We ran PBEsol on HgTe (F-43m) and found that its volume is 34.7 Å³/atom. Experiment gives it a volume of 33.50 Å³/atom (diffraction). We ran MACE-MPA-0 (machine-learned potential) on TaInCa2O6 (I4/m) (remark: without LO-TO splitting) and found that its top zone-centre optical mode is 800 cm⁻¹. When Al2SbBi (Pm) (ordered Pm structure with 56% unlike-atom pairs) is calculated with PBEsol, the ΔHf is 0.00 eV/atom. When Mg2LaTaO6 (C2/m) is calculated with PBEsol, the volume is 13.4 Å³/atom. We ran PBE on Cd3Au2Ni3 (Pmmm) (-0.8% (001) biaxial strain) and found that its a is 3.870 Å, its lattice constant b is 4.011 Å, its c-axis lattice parameter is 8.211 Å, its theoretical density is 11.82 g/cc, its average nearest-neighbour interatomic distance is 2.748 Å and its distance from nickel to the closest atom in its first coordination shell is 2.724 Å. When AgW (Pm-3m) (under an applied pressure of 8 GPa) is calculated with PBE, the volume is 16.0 Å³/atom. When a nanosheet of BiSbSe3 (biaxial in-plane strain ε = +3%) is calculated with PBE, the electron affinity χ is 5.44 eV. We ran PET-MAD-S 1.6 (machine-learned potential) on In3PSb2 (I-4m2) (+1.5% (001) biaxial strain) and found that its min. optical phonon freq. at Γ (imag. as negative) is 40.57 cm⁻¹.